Calculated properties

| Formula | Symmetry | System | experiment | Method | Remark | Result |
|---|---|---|---|---|---|---|
| hexagonal tungsten gold tin carbide (W4AuSnC2) | P-6m2 | - | - | HSE06 | - | atomic volume 14 A^3/atom |
| tetragonal V-Pd-Cu compound V3PdCu | I4mm | - | - | PET-OMat-S (machine-learned potential) | without LO-TO splitting | ω_max(Γ) 299 cm⁻¹ |
| orthorhombic lutetium cobalt germanide (LuCo2Ge2) | Fmmm | - | - | PET-OMat-S (machine-learned potential) | - | atomic volume 15 A^3/atom |
| monoclinic cesium rubidium aluminum sulfide (CsRbAl2S4) | C2 | - | - | PET-MAD-S 1.6 (machine-learned potential) | - | atomic volume 30 A^3/atom |
| InAl3N4 | Pm | +1% biaxial strain in the (010) plane | - | PET-OMAD-S (machine-learned potential) | - | atomic volume 12 A^3/atom |
| cubic vanadium | Im-3m | uniaxial [111] strain of +0.75% | unstrained V (Im-3m): volume 13.94 Å³/atom (diffraction) | BLYP | - | atomic volume 14 A^3/atom |
| orthorhombic calcium barium titanium oxide (CaBaTi2O6) | Amm2 | - | - | LDA | - | atomic volume 12 A^3/atom |
| hexagonal Zr3CuPtNiAl3 | P-6 | - | - | EAM (force field) | - | bulk modulus B0 112 GPa |